LDA run on diamond-cubic Ge (Fd-3m) finished: calculated band gap = 0.29 eV
SevenNet-0 (machine-learned potential) run on VFeB2(010) slab (No. 38), 7.5 Å film finished: surface energy γ = 2.95 J m⁻²
r²SCAN+D3(BJ) run on Bi2Sb4Se6Te3 (No. 12), atomically thin sheet, 1 layer finished: cleavage energy = 0.32 J m⁻²
LAK run on 1T-HfS2 (P-3m1), sheet, 2 layers finished: ionization energy = 6.85 eV
PBE+D3(BJ) run on indium(II) telluride (No. 194) finished: calculated widest gap in the density of states around E_F = 0.257 eV, calculated E_LUMO − E_HOMO = 0.257 eV [experimental value: InTe (P63/mmc): band gap 2.1 eV (film, 1 layer, scanning tunnelling spectroscopy)]
LDA run on Sn2GeSe6 (No. 12), neutral Sn vacancy defect, 27-atom cell finished: calculated E_LUMO − E_HOMO = 0.094 eV
HSE03 run on titanium(II) oxide, (10-11) thin film, about 7 Å thick, with S for the outermost O finished: calculated band gap = 0.00 eV
MS2 run on arsenic, substitutional Te in a sheet, 1 in 32 finished: largest atomic spin magnetic moment = 0.167 μ_B
PBE run on Al4C2Si, (11-20) thin film, about 7 Å thick (on the ordered crystal's own axes), with Sn for the outermost Si finished: ionization energy = 4.13 eV
PBE run on LaGdH6 (R-3m), neutral La-on-Gd antisite, 32-atom cell finished: average DOS within approximately ±0.4 eV of the Fermi level = 0.105 states/eV per atom, spin polarization near the Fermi level = -80.30 %, total spin magnetic moment of the cell = 20.78 μ_B, largest atomic spin magnetic moment = 6.717 μ_B
HSE06 run on r-boron nitride (No. 160), atomically thin sheet, 2 layers finished: calculated lowest direct bandgap = 5.949 eV [experimental value: BN (hexagonal (layered), P63/mmc): smallest direct gap 6.42 eV (film, 300 K, photocurrent excitation spectroscopy)]
PBEsol run on zinc metasilicate (No. 44), substitutional N impurity at the O site (site 4 of 4), 8.33% N finished: calculated widest gap in the density of states around E_F = 1.789 eV, calculated E_LUMO − E_HOMO = 0.313 eV
PBEsol run on theta-aluminium oxide(100) slab, 11.5 Å film finished: calculated lowest direct bandgap = 4.492 eV [experimental value: bulk Al2O3 (α (sapphire), R-3c): band gap 8.8 eV]
PBE run on Sc2CSe (No. 156) finished: calculated lowest direct bandgap = 1.155 eV
PBEsol run on TiGeSi(001) slab (No. 15), 8.6 Å film finished: vacuum work function = 3.92 eV
RPBE+D3(BJ) run on indium(III) arsenide, (110) thin film, about 9 Å thick finished: ionization energy = 4.85 eV
r2SCAN run on ordered Hf0.5Ti0.5Si2 (No. 38), neutral Hf vacancy defect, 30-atom cell, from the pure elements (remark: doubtful: it includes the strain energy of another functional's geometry) finished: formation enthalpy = 3.18 eV
PBE run on 3C-SiC (F-43m), (110) surface, 7.7 Å film, hydrogen-capped finished: surface energy referenced to the bulk and molecular H2 = -0.081 J m⁻²
PBEsol run on cobalt metal(001) slab (No. 227), 6.0 Å film (remark: doubtful: it includes the strain energy of another functional's geometry) finished: surface energy γ = 3.57 J m⁻² [experimental value: Co (phase not stated): mean surface energy 2.282 J/m² (high temperature, printed temperature unit doubtful)]
MACE-MPA-0 (machine-learned potential) run on Ag2PdO2(010) slab (No. 71), 6.8 Å film finished: surface energy γ = 0.68 J m⁻²
mBJ run on α-cristobalite SiO2 (P41212), F substituting for O, 12.5% F finished: calculated E_LUMO − E_HOMO = 0.000 eV
PBE run on TaMoN2 (No. 194) (remark: doubtful: the cell's symmetry or starting geometry may have kept it from a lower structure) finished: cell length a = 2.906 Å, c-axis length = 11.50 Å
AM05 run on CrTiZrN3 (P3m1), neutral Ti-on-Zr antisite, 24-atom cell, from the pure elements (remark: doubtful: it includes the strain energy of another functional's geometry) finished: formation enthalpy = 0.20 eV
PBE run on barium monosilicide, (100) thin film, about 8 Å thick, with Y for the outermost Ba finished: vacuum work function = 3.81 eV
PBEsol run on InGaAlAs3 (No. 1), neutral In antisite on the As site (site 3 of 6), 24-atom cell, from the pure elements (remark: doubtful) finished: formation enthalpy = 1.88 eV
SevenNet-l3i5+D3(BJ) (machine-learned potential) run on CuGaPCl (No. 160) finished: K_0 = 62 GPa
PBE run on tetragonal AGS finished: average volume per atom = 22.3 Å^3/atom [experimental value: volume 21.30 Å³/atom (diffraction)]
PBEsol run on CoCu(10-10) slab (No. 164), 8.6 Å film finished: vacuum work function = 4.87 eV
PBE run on SrHfCO(11-20) slab (No. 160), 5.2 Å film finished: electron affinity χ = 2.49 eV
PBE run on TiSiC2(11-20) slab (No. 156), 8.0 Å film finished: electron affinity χ = 3.41 eV
PBEsol run on gallium(II) selenide, atomically thin sheet finished: cell length a = 3.757 Å, cell parameter along the b axis = 22.14 Å, geometric thickness (center to center of the outermost atoms) = 5.304 Å
PBEsol run on CuAu-ordered In0.5Al0.5As, neutral Al antisite on the As site, 32-atom cell finished: average nearest-neighbor outward relaxation at the defect site = 0.033 Å, largest host-atom relaxation distance = 0.216 Å